First-principles data

r²SCAN+U predicts that Ti9W2O24 (C222) has a bulk modulus B of 151 GPa.

In the lab, NaInTe2 (I4/mcm) shows a volume of 31.53 Å³/atom (diffraction). r²SCAN+rVV10 gives NaInTe2 (I4/mcm) an average volume per atom of 30.8 A^3/atom.

r²SCANh gives Th3AsN3 (P4_2/mnm) a net magnetic moment μ of 0.00 Bohr magnetons per atom.

r²SCAN predicts that YPaAs2 (P6_3/mmc) has a crystal density of 8.00 g/cm3, an E_hull (compound itself excluded from the hull) of 73 meV/atom, an atomisation energy per atom of 5.50 eV atom⁻¹ and a total DOS at the Fermi energy of 0.85 per eV per atom.

r²SCAN gives the Zr2Ni6Rh (13-1) surface (C2/m) a work function Φ of 4.13 eV.

r²SCAN predicts that Ni14RuZn5N4 (P4/m) has a largest local moment of 1.33 μ_B, a μ0M of 0.00 T, a magnitude of the spin polarization at the Fermi level of 0.00 % and an energetic preference for ferromagnetism over the lowest-lying alternative ordering of -8 meV per magnetic atom.

r²SCAN predicts that the Sr2NiNbO6 (103) surface (I4/m) has an E_surf of 1.15 J m⁻².

HSE06 gives LuAsO3 (Pnma) a theoretical minimum vertical gap between the valence and conduction bands of 4.49 eV and a bandgap calculated with spin–orbit coupling (SOC) of 3.95 eV.

r²SCAN predicts that Zr4SnB2N2 (P3m1) has an average volume per atom of 13.7 A^3/atom.

r²SCAN predicts that FeNi7N (Pmma) (remark: the magnetic order is undecided) has a largest local moment of 3.27 μ_B, a μ0M of 0.00 T, a magnitude of the spin polarization at the Fermi level of 0.00 % and an energetic preference for ferromagnetism over the lowest-lying alternative ordering of -2 meV per magnetic atom.

r²SCAN+rVV10 predicts that Nd3AsSe3 (I4_132) has a G of 29 GPa and a modulus of elasticity in tension of 74 GPa.

r²SCAN predicts that W2Re (C2/m) has an average volume per atom of 15.6 A^3/atom.

r²SCAN gives KMnW2O8 (P-1) a G of 37 GPa and a modulus of elasticity in tension of 97 GPa.

r²SCAN gives TaNb2N3 (P6_3/mmc) a bulk modulus B of 342 GPa.

HSE06 predicts that Sc4SiS2 (Cmcm) has a theoretical bandgap energy of 0.00 eV.

r²SCAN predicts that Ca3LaFe8As8 (P4/mmm) has a G of 24 GPa and a modulus of elasticity in tension of 65 GPa.